We ran r2SCAN+rVV10 on zinc blende InP and found that its electron DOS mass is 0.08 m_e, its m*<sub>e</sub> along the lightest axis is 0.09 m_e, its heaviest principal electron mass is 0.09 m_e, its CB to CB+1 separation ΔE at the CBM k-point is 3.35 eV, its density of states effective mass of holes m<sub>dh</sub> is 1.47 m_e and its m<sub>h</sub>* along the lightest direction is 0.47 m_e. Measurements on it find an electron mass of 0.077 m_e (at Γ) and a hole mass of 0.64 m_e.
When KSr<sub>3</sub>BiO<sub>6</sub> (R-3c, No. 167) is calculated with r²SCAN, the theoretical density is 5.72 g/cm3, the energy relative to competing phases is 1 meV atom⁻¹ and the crystal binding energy relative to isolated atoms is 4.60 eV per atom.
When NaCaAs (F-43m, No. 216) is calculated with Slack's formula on r2SCAN's elastic constants, the Slack-model lattice thermal conductivity κ<sub>L</sub> at 300 K is 11.8 W/m-K.
When TbCuTe<sub>2</sub> (P3m1, No. 156) is calculated with HSE (remark: 4f levels left out), the theoretical band gap E<sub>g</sub> is 1.1 eV.
When CdAs2 (I4122) is calculated with r2SCAN+rVV10, the low-frequency dielectric constant is 18. Experiment gives it a static permittivity of 17 (in the basal plane, 295 K, far-infrared reflectivity).
When AlHf3N2 (P63/mmc) is calculated with linear response in PBEsol, the λ is 0.39.
We ran a learned potential, at 300 K with vibrations, on a structure that the potential relaxed and DFT didn't on Pt<sub>2</sub>AlTaO<sub>8</sub> (Immm, No. 71) and found that its volume at 300 K from a machine-learned potential including vibrational effects is 10.57 Å^3/atom.
When Ca<sub>2</sub>H<sub>3</sub>Br (R-3m, No. 166) is calculated with r2SCAN+rVV10, the theoretical density is 2.91 g/cm3, the energy relative to competing phases is 141 meV atom⁻¹ and the crystal binding energy relative to isolated atoms is 3.14 eV per atom.
We ran r²SCAN on Ti<sub>2</sub>NH (R-3m, No. 166) and found that its theoretical density is 4.91 g/cm3, its energy relative to competing phases is 66 meV atom⁻¹, its crystal binding energy relative to isolated atoms is 5.36 eV per atom and its N(E<sub>F</sub>) is 0.35 per eV per atom.
We ran r²SCAN on Ga3AsP2 (I-4m2) and found that its effective mass of electrons is 0.30 m_e.
We ran r2SCAN+rVV10 on Ba<sub>3</sub>PI<sub>3</sub> (R3m, No. 160) and found that its magnetic moment is 0.0 Bohr magnetons per atom.
We ran LDA on RhIrSi<sub>2</sub> (P2<sub>1</sub>/m, No. 11) and found that its 1/α at 30.4 nm (TDDFT) is 17.5 nm, its 1/α at 58.4 nm (TDDFT) is 8.5 nm, its TDDFT reflectance at 30.4 nm is 1.08 % and its TDDFT reflectance at 58.4 nm is 24.7 %.
We ran HSE on Cs<sub>2</sub>KZnH<sub>5</sub> (I4/mcm, No. 140) and found that its theoretical minimum direct band gap is 3.40 eV.
We ran LDA against the same mixture on kotulskite (PdTe) (compare: mixture) and found that its LDA energy relative to the mixture of competing phases is 4 meV atom⁻¹.
When PbI2 (P63/mmc) is calculated with HSE06+D3, the theoretical minimum direct band gap is 2.88 eV, the theoretical density is 6.41 g/cm3 and the energy relative to competing phases is 83 meV atom⁻¹. Experimentally, PbI2 (P-3m1) has a density of 6.16 g/cm³ (specific gravity). Experimentally, PbI2 (hexagonal, P-3m1) has a band gap of 2.32 eV (298 K).
We ran r2SCAN+rVV10 on (NH<sub>4</sub>)<sub>3</sub>Si<sub>4</sub>H<sub>8</sub>Cl<sub>3</sub> (P2, No. 3) and found that its mean atomic volume is 11 Å^3/atom.
We ran r²SCAN on Pd<sub>3</sub>CdPbS<sub>2</sub> (R-3m, No. 166) and found that its magnetic moment is 0.0 Bohr magnetons per atom.
We ran r²SCAN on SnWO<sub>4</sub> (C2/c, No. 15) and found that its E<sub>form</sub> is -1.9 eV per atom. Experiment gives SnWO4 (phase not stated) a formation enthalpy of -1163 kJ/mol (298 K).
When Nb<sub>2</sub>N (Pnnm, No. 58) is calculated with r²SCAN, the mean atomic volume is 13 Å^3/atom.
We ran r²SCAN on SrGaGe (P-6m2, No. 187) and found that its E<sub>form</sub> is -0.6 eV per atom.
We ran GGA-PBEsol on YTaC2 (R-3m) and found that its mean atomic volume is 13 Å^3/atom.
We ran r²SCAN on CsY<sub>2</sub>S<sub>3</sub> (P-3m1, No. 164) and found that its E<sub>form</sub> is -2.2 eV per atom.
We ran r2SCAN+rVV10 on TeO<sub>2</sub> (P2<sub>1</sub>, No. 4) (without spin polarization) and found that its mean atomic volume is 15 Å^3/atom. When TeO2 (P41212) is measured, the volume is 14.70 Å³/atom (diffraction).
When GaSeI (R3m, No. 160) is calculated with HSE06+D3, the theoretical band gap E<sub>g</sub> is 1.0 eV.